Lattice constant c: theory against experiment

Ba6In5N (R-3c). Calculations give 44.67 Å with DFT (PBE). In the lab it is 44.12 Å (293 K, diffraction).

KScS2 (R-3m). Calculations give 21.8 Å with HSE06 hybrid DFT and 21.77 Å with r2SCAN meta-GGA. Experiment gives 21.719 Å (single crystal, single-crystal X-ray diffraction).

KSbO3 (R-3). Calculations give 18.31 Å with r2SCAN meta-GGA, 18.59 Å with DFT (PBE) and 18.25 Å with DFT (PBEsol). Measurements give 18.25 Å (E2_2 (ilmenite type)) and 18.213 Å (powder).

K2CO3 (P63/mmc). Calculations give 6.803 Å with r2SCAN meta-GGA and 7.135 Å with DFT (PBE). In the lab it is 7.31 Å (α, 823 K).

Ca6GaN5 (P63/mcm). Calculations give 12.21 Å with DFT (PBE). In the lab it is 12.198 Å and 12.2 Å.

Ruddlesden-Popper Ba2PbO4 (I4/mmm). Calculations give 13.26 Å with DFT (PBEsol), 13.38 Å with DFT (PBE) and 13.27 Å with r2SCAN meta-GGA. In the lab it is 13.229 Å (diffraction) and 13.273 Å.

Fe3S4 (R-3m). Calculations give 34.34 Å with rVV10. Measurements give 34.51 Å (trigonal R-3m) and 34.5 Å (single crystal, single-crystal X-ray precession photographs).

YCo4B (P6/mmm). Calculations give 6.815 Å with DFT (PBE) and 6.754 Å with DFT (PBEsol). Measurements give 6.875 Å, 6.899 Å (CeCo4B type, 298 K) and 6.891 Å (CeCo4B type, 298 K).

K2MgH4 (I4/mmm). Calculations give 13.55 Å with HSE06 hybrid DFT and 13.42 Å with DFT (PBEsol). Experiment gives 13.592 Å (diffraction).

C11b U2Mo. Calculations give 9.654 Å with r2SCAN meta-GGA. In the lab it is 9.834 Å (diffraction) and 9.854 Å (MoSi2 type).

TmPd2Si2 (I4/mmm). Calculations give 9.912 Å with DFT (PBEsol). Experiment gives 9.882 Å.

CdB2H8 (P42nm). Calculations give 5.77 Å with r2SCAN meta-GGA. Experiment gives 6.33 Å (powder X-ray diffraction).

GdCu2Ge2 (I4/mmm). Calculations give 10.15 Å with DFT (PBEsol). Experiment gives 10.248 Å (CeAl2Ga2 type).

Cs2MnF4 (I4/mmm). Calculations give 14.8 Å with HSE06 hybrid DFT and 14.65 Å with r2SCAN meta-GGA. Measurements give 14.63 Å (tetragonal, high-temperature form, X-ray powder diffraction).

Li3LaAs2 (P-3m1). Calculations give 6.961 Å with DFT (PBEsol), 7.057 Å with r2SCAN meta-GGA and 7.036 Å with HSE06 hybrid DFT. In the lab it is 7.108 Å (single crystal, single-crystal X-ray diffraction).

CuBiOTe (P4/nmm). Calculations give 9.729 Å with DFT (PBE), 9.44 Å with DFT-LDA, 9.518 Å with DFT (PBEsol) and 9.641 Å with r2SCAN meta-GGA. In the lab it is 9.524 Å.